Calculated properties

- GeSn7 (No. 215), +1.6% uniaxial strain along [110], other dimensions held: r2SCAN density of electronic states g(E) within roughly 0.2 eV on either side of the Fermi level 0.058 states/eV per atom, E_strained − E_unstrained 2.005 meV atom⁻¹, axial stress under uniaxial loading (tensile positive) 1.287 GPa
- CoNi (No. 123), +1.5% biaxial strain in the (001) plane, other dimensions held: PBEsol density of electronic states g(E) within roughly 0.2 eV on either side of the Fermi level 1.221 states/eV per atom, spin polarisation in the vicinity of the Fermi level -73.21 %, maximum local spin moment 1.669 Bohr magnetons, mean in-plane stress σ∥ (positive = tensile) 7.143 GPa [measured: unstrained CoNi (alloy, Fm-3m): ordered moment 1.8 μB (for Co, neutron diffuse scattering)]
- Cs2AgTiF6 (Fm-3m): PBE (remark: doubtful: the average over energy may be far from the value at the Fermi level itself, and can even change the other way) density of electronic states g(E) within roughly 0.2 eV on either side of the Fermi level 0.794 states/eV per atom
- InAlGa2N3P (No. 6), -2% biaxial strain in the (001) plane: HSEsol computed band gap 0.5 eV
- HfSnSi2O8 (I-4m2): MS2 conduction-band effective mass 0.41 m_0
- CdZnGa4O8 (No. 216): r2SCAN computed direct band gap 2.643 eV
- Sc3InN4 (Cmmm), -1% uniaxial strain along [001]: SevenNet-0 (machine-learned potential) E_strained − E_unstrained 0.958 meV atom⁻¹, axial stress under uniaxial loading (tensile positive) -2.614 GPa
- MgI2O6 (No. 143), -1.6% biaxial strain in the (0001) plane: PET-OMAD-S+D3(BJ) (machine-learned potential) (remark: doubtful: it relaxed to a cell whose proportions differ from the given one's by over 8%) E_strained − E_unstrained 2.383 meV atom⁻¹, mean in-plane stress σ∥ (positive = tensile) -1.726 GPa
- FePtPdNi (No. 47), -1% uniaxial strain along [010]: PBEsol total magnetic moment per atom 1.2 Bohr magnetons per atom
- MgZnO2 (No. 166), -1.6% biaxial strain in the (0001) plane: LDA E_strained − E_unstrained 5.798 meV atom⁻¹, mean in-plane stress σ∥ (positive = tensile) -6.342 GPa
- wurtzite LiCl, -0.8% biaxial strain in the (0001) plane: MACE-MPA-0 (machine-learned potential) average volume per atom 21 Å^3/atom [measured: unstrained LiCl (Fm-3m): volume 17.00 Å³/atom (diffraction)]
- VNbO4 (Cmmm), +3% biaxial strain in the (001) plane, other dimensions held: r2SCAN density of electronic states g(E) within roughly 0.2 eV on either side of the Fermi level 0.310 states/eV per atom, spin polarisation in the vicinity of the Fermi level 98.32 %, maximum local spin moment 1.821 Bohr magnetons, E_strained − E_unstrained 28.38 meV atom⁻¹, mean in-plane stress σ∥ (positive = tensile) 12.24 GPa
- In2Ga5P7 (R3m), +4.5% uniaxial strain along [1-100]: GFN1-xTB (tight binding) E_strained − E_unstrained 13.31 meV atom⁻¹, axial stress under uniaxial loading (tensile positive) 4.082 GPa
- GaAlAsSb (R3m), +2% biaxial strain in the (0001) plane, other dimensions held: PBE+D3(BJ) computed band gap 0.0 eV
- TiSi3O8 (No. 12), on the lattice of TiGe3O8: PBE0 computed band gap 4.0 eV
- KLaSn2O6 (No. 123), at 2.5 GPa: WC average volume per atom 14 Å^3/atom
- IrNiGeSi (Pm): WC density of electronic states g(E) within roughly 0.2 eV on either side of the Fermi level 0.263 states/eV per atom
- Cd6S3Se2Te (Cm), +1% uniaxial strain along [100]: RPBE+D3 computed band gap 0.6 eV
- WSe3 (No. 221): r2SCAN average volume per atom 30 Å^3/atom
- SnSeTe, sheet: PBEsol (remark: doubtful) E_vac − EF 5.1 eV
- InSb-I, +1% uniaxial strain along [110]: MACE-MPA-0 (machine-learned potential) average volume per atom 36 Å^3/atom [measured: unstrained InSb (F-43m): volume 33.98 Å³/atom (diffraction)]
- Nb2Se5 (No. 139): PBE (remark: without LO-TO splitting) top zone-centre optical mode 300 cm⁻¹
- HfZr (No. 187): PBEsol average volume per atom 22 Å^3/atom
- Au (Fm-3m): r2SCAN stiffness matrix element C44 27.12 GPa, Poisson's ratio (Voigt–Reuss–Hill average) 0.441, vL (polycrystal) 3.125 km/s, S-wave velocity of the polycrystalline material 1.014 km/s, θD from elastic constants 132.2 K [measured: C44 42 GPa (cubic, single crystal, 296.5 K), Poisson's ratio 0.4269 (298 K, quasi-isotropic), longitudinal speed of sound 3280 m/s, transverse speed of sound 1.2 km/s (approximate), Debye temperature 165 K (low-temperature value)]